Benchmark for CeZnB5O10 (P21/c)

Volume. Calculations give 9.29 Å³/atom with r²SCAN+U. Experiment gives 9.29 Å³/atom (diffraction).